Computed values

## chalcopyrite CdSnAs2
PET-OMat-S (machine-learned potential) results
cell volume per atom: 29.6 Å³/atom

## O4 Si1 Ti1 (space group F-43m)
GGA-PBEsol results
K0: 116 GPa

## Ag1 Co1 Ir1 (space group Imm2)
GGA-PBEsol results
enthalpy of formation: 0.37 eV/atom

## Ge1 Pd2 Sn1 (space group Pmn21)
rVV10 results
cell volume per atom: 18.9 Å³/atom

## Ga1 O6 Sn2 Ta1 (space group P4/mmm)
GGA-PBEsol results
remark: doubtful
reciprocal of the direction-averaged inverse hole effective mass: 0.391 m0

## Ga1 In1 P1 Sb1 (space group R3m)
GGA-PBEsol results
remark: without LO-TO splitting
highest Γ-point phonon frequency: 330 1/cm

## Al8AsP3Sb4 (space group R3m), +1% uniaxial strain along [11-20]
GGA-PBEsol results
lattice constant a: 8.253 Å
c: 20.29 Å
mass density: 3.602 g/cm3
average nearest-neighbour interatomic distance: 2.462 Å
minimum first-shell coordination distance d_min of P: 2.381 Å
maximum first-shell bond length around phosphorus: 2.490 Å

## Bi1 O5 P1 (space group Cc)
r²SCAN+D3(BJ)-ATM results
reciprocal of the direction-averaged inverse hole effective mass: 2.346 m0

## Fe5 Li6 Ni1 O12 (space group C2/m)
r²SCAN results
magnetization M: 1.08 μB per atom

## As1 Ga1 Lu1 P1 (space group Pmm2), under biaxial strain of +1.6% in the (010) plane
GGA-PBEsol results
lattice constant a: 4.114 Å
b: 4.072 Å
c: 6.199 Å
mass density: 5.605 g/cm3
average nearest-neighbour interatomic distance: 2.503 Å
minimum first-shell coordination distance d_min of Lu: 2.641 Å

## Ni1 S5 V2, 2D form, at the lattice parameters of Ta2NiS5
GGA-PBEsol results
remark: doubtful: the gap is so narrow that the bands may be crossed or inverted
calculated direct gap Eg,dir: 0.135 eV

## Al1 As2 Ga3 P2 (space group Amm2), +2.4% axial strain in the [010] direction
PBEsol+D3(BJ) results
remark: doubtful: it includes the strain energy of another functional's geometry
strain energy per atom: 10.51 meV/atom

## monoclinic Ni3Se4, (010) in-plane biaxial strain of +4.5%, no out-of-plane cell relaxation
LDA results
density of states within about 0.2 eV of the Fermi energy: 0.669 states/eV per atom

## Ge1 Pt2 Si1 (space group Pmc21), under biaxial strain of -2% in the (001) plane
GGA-PBE results
lattice constant a: 3.622 Å
b: 5.968 Å
c: 5.879 Å
mass density: 12.83 g/cm3
average nearest-neighbour interatomic distance: 2.453 Å
minimum first-shell coordination distance d_min of Pt: 2.426 Å

## C7 Nb5 Ta2 (space group C2/m), C2/m chemical order, 38% hetero-pairs
GGA-PBEsol results
mass density: 9.825 g/cm3
average nearest-neighbour interatomic distance: 2.215 Å
lattice constant a: 10.43 Å
b: 3.140 Å
c: 9.441 Å
cell angle beta (conventional cell): 95.68 °

## Ba2ZrTiO6 (space group P4/mmm)
RPBE results
reciprocal of the direction-averaged inverse hole effective mass: 1.309 m0

## Ba3 O9 Ti2 Zr1 (space group Amm2), under biaxial strain of +1% in the (100) plane
GGA-PBE results
cell volume per atom: 14.4 Å³/atom

## Hg1 Se2 Zn1 (space group P3m1)
GGA-PBE results
remark: without LO-TO splitting
highest Γ-point phonon frequency: 196 1/cm

## Cl1 Cu6 H1 S2 (space group C2)
GGA-PBEsol results
mean distance between the Cu site and its first-shell neighbors: 2.074 Å

## Ca1 O3 Zr1 (space group Cm), under biaxial strain of -2.4% in the (010) plane
GGA-PBE results
cell volume per atom: 13.0 Å³/atom
measured: unstrained Ca1 O3 Zr1 (Pm-3m): volume = 12.99 Å³/atom (diffraction)

## BaAlGe (space group P-6m2)
rSCAN results
density of states within about 0.2 eV of the Fermi energy: 0.467 states/eV per atom
mean magnitude of the group velocity on the Fermi surface: 5.075 10⁵ m/s

## antiperovskite Li3OF (space group Pm-3m)
GGA-PBEsol results
mass density: 1.909 g/cm3
average nearest-neighbour interatomic distance: 1.975 Å
lattice constant a: 3.648 Å
average nearest-neighbor distance at the 12-coordinate F site: 2.580 Å

## Al3 In3 N8 Sc2 (space group Cmm2)
LDA results
reciprocal of the direction-averaged inverse hole effective mass: 0.853 m0

## Hf1 Pt1 S2 Se2 (space group P2/m)
rev-vdW-DF2 results
remark: doubtful: it includes the strain energy of another functional's geometry
enthalpy of formation: -0.92 eV/atom

## C2 Ta1 W1 (space group P4/mmm)
GGA-PBE results
K0: 345 GPa

## Si1 Sn1 (space group Cm), -1% axial strain in the [010] direction
GGA-PBEsol results
maximum first-shell bond length around silicon: 2.600 Å
average Poisson strain: 0.239 %

## TlSbO2 (space group P4mm), -2.25% biaxial strain in the (001) plane
PBE+D3(BJ) results
calculated direct gap Eg,dir: 1.482 eV

## Cu1 Ti1 (space group R-3m)
EAM (force field) results
remark: doubtful: it relaxed to a cell whose proportions differ from the given one's by over 8%
c44: 32.53 GPa

## Mn1 P1 S3 (space group C2/m), under biaxial strain of +0.8% in the (001) plane
rev-vdW-DF2 results
cell volume per atom: 20.2 Å³/atom

## NiCu (space group Cmmm)
GGA-PBEsol results
cell volume per atom: 10.8 Å³/atom

## N2 Nb1 Ta1 (space group Pm), under biaxial strain of -2% in the (001) plane
GGA-PBE results
lattice constant a: 5.794 Å
b: 2.833 Å
c: 7.904 Å
mass density: 11.79 g/cm3
average nearest-neighbour interatomic distance: 2.202 Å
minimum first-shell coordination distance d_min of Ta: 2.191 Å

## Hf1 O8 Si1 Zr2 (space group I-4)
SevenNet-0 (machine-learned potential) results
lowest zone-center optical phonon frequency (negative if imaginary): 61.52 1/cm